Benchmark for ThCr2Si2-type CeIr2Si2

### Volume
| source | value | notes |
|---|---|---|
| DFT (PBE) | 17.04 Å³/atom | calculated |
| DFT (PBEsol) | 16.51 Å³/atom | calculated |
| DFT (r2SCAN) | 17 Å³/atom | calculated |
| PET-OMat-S (machine-learned potential) | 17.05 Å³/atom | calculated |
| lab | 17.00 Å³/atom | diffraction |

### Lattice constant a
| source | value | notes |
|---|---|---|
| DFT (PBEsol) | 4.056 Å | calculated |
| lab | 4.088 Å | diffraction |

### Lattice constant c
| source | value | notes |
|---|---|---|
| DFT (PBEsol) | 10.03 Å | calculated |
| lab | 10.17 Å | diffraction |